{"compound": "monoclinic SiC", "space_group": "Cm", "method": "SCAN", "D(E) averaged from about 0.2 eV below to about 0.2 eV above EF [states/eV per atom]": 0.148}
{"compound": "2H-Ag", "system": "+0.5% uniaxial strain along [0001]", "method": "DFT (PBEsol)", "D(E) averaged from about 0.2 eV below to about 0.2 eV above EF [states/eV per atom]": 0.296}
{"compound": "Ti3VO6", "space_group": "R3", "system": "+2.25% uniaxial strain along [11-20], other dimensions held", "method": "DFT (PBEsol)", "remark": "doubtful", "D(E) averaged from about 0.2 eV below to about 0.2 eV above EF [states/eV per atom]": 0.276}
{"compound": "orthorhombic manganese oxide (MnO2)", "space_group": "Pnnm", "system": "+3% uniaxial strain along [001]", "method": "DFT (PBE)", "D(E) averaged from about 0.2 eV below to about 0.2 eV above EF [states/eV per atom]": 0.152, "highest spin moment of any atom [Bohr magnetons]": 2.444, "experiment": "unstrained MnO2 (rutile, P42/mnm): ordered moment 2.34 μB (for Mn, neutron scattering)"}
{"compound": "orthorhombic NbTaAsP", "space_group": "Imm2", "system": "-3.6% biaxial strain in the (010) plane, other dimensions held", "method": "optB86b-vdW", "D(E) averaged from about 0.2 eV below to about 0.2 eV above EF [states/eV per atom]": 0.158, "average Fermi velocity [10⁵ m/s]": 3.862, "strain energy per atom [meV atom⁻¹]": 59.79, "⟨σ∥⟩ (tension positive) [GPa]": -17.23}
{"compound": "rock-salt VC", "space_group": "Fm-3m", "system": "+1.6% biaxial strain in the (001) plane, other dimensions held", "method": "DFT (PBE)", "D(E) averaged from about 0.2 eV below to about 0.2 eV above EF [states/eV per atom]": 0.603, "average Fermi velocity [10⁵ m/s]": 4.427, "strain energy per atom [meV atom⁻¹]": 10.85, "⟨σ∥⟩ (tension positive) [GPa]": 11.20}
{"compound": "tetragonal Hf5CN4", "space_group": "I4/m", "method": "DFT (PBEsol)", "D(E) averaged from about 0.2 eV below to about 0.2 eV above EF [states/eV per atom]": 0.263}
{"compound": "cubic zirconium indium nitride (Zr3InN4)", "space_group": "Pm-3m", "method": "DFT-LDA", "D(E) averaged from about 0.2 eV below to about 0.2 eV above EF [states/eV per atom]": 0.299}